DFT results

Calculations on MnPdNi [C2/m] (at 7.5 GPa) with r²SCAN yield a volume of 13 Å³/atom. In the lab, YSi2 (P6/mmm) shows a volume of 17.71 Å³/atom (diffraction). With PET-MAD-S 1.6 (machine-learned potential), we obtain for ThSi2-type YSi2 [I41/amd] a volume of 19 Å³/atom. With SevenNet-l3i5 (machine-learned potential), we obtain for ZrCrSb [Pnma] (+0.8% uniaxial strain along [010]) an energy relative to the unstrained cell of 0.134 meV/atom and a uniaxial stress, positive in tension of 0.284 GPa. With HSE, we obtain for Cd$_3$Hg$_3$S$_2$Se$_4$ [P3m1, trigonal] an energy of formation of -0.5 eV/atom. Calculations on CdGePSb [Cc, monoclinic] (ordered P1 structure with 67% unlike-atom pairs) with MACE-MPA-0+D3(BJ) (machine-learned potential) yield an energy relative to the I212121 order of -39.44 meV/atom. With HSE, we obtain for Mg$_5$Ni$_6$Al intermetallic [Immm, orthorhombic] (with the lattice vectors of Mg$_5$Pt$_6$Al) a density of states within about 0.4 eV of the Fermi level of 0.306 states/eV per atom. Calculations on BiMnF$_6$ (bismuth manganese fluoride) [R$\bar{3}$, rhombohedral] with r²SCAN yield an energy of formation of -2.7 eV/atom. With EAM (force field), we obtain for CoPt$_2$Al$_2$ intermetallic [Imm2, orthorhombic] a volume of 14 Å³/atom. With r²SCAN, we obtain for Ag$_2$ZnSiSe$_2$Te$_2$ [C2, monoclinic] (+2% uniaxial deformation along [100]) a theoretical band gap of 0.7 eV. With MACE-MPA-0 (machine-learned potential), we obtain for Fe$_2$Co$_4$Pd intermetallic [R3m, rhombohedral] an energy of formation of 0.1 eV/atom. Calculations on tungsten [Pm$\bar{3}$n, cubic] (+1% uniaxial deformation along [111]) with r²SCAN yield an energy relative to the unstrained cell of 1.468 meV/atom and a uniaxial stress, positive in tension of 2.837 GPa. Measurements on unstrained InP (F-43m) find a volume of 25.41 Å³/atom (diffraction). Calculations on wurtzite indium phosphide (-2.4% isotropic strain within the (10$\bar{1}$0) plane) with PET-OMat-S (machine-learned potential) yield a volume of 26 Å³/atom. In the lab, unstrained UMn2Ge2 (I4/mmm) shows a volume of 17.12 Å³/atom (diffraction). Calculations on UMn$_2$Ge$_2$ (uranium manganese germanide) [I4/mmm, tetragonal] (+1.2% isotropic strain within the (001) plane) with HSE (remark: doubtful) yield a volume of 20 Å³/atom. Calculations on In5SbAs4 [I4/mmm] (at 1 GPa) with r2SCAN-L yield a density of states within about 0.2 eV of the Fermi level of 0.535 states/eV per atom. Calculations on Sn$_2$PtS$_3$Se$_3$ [P3m1, trigonal] (under 3 GPa pressure) with CHGNet 0.3.0+D3(BJ) (machine-learned potential) yield a volume of 20 Å³/atom. With HSE06+BSE, we obtain for Mg2ZrTiO6 [R3] (+3% biaxial strain in the (11-20) plane) a median energy of the optical transitions of 7.674 eV.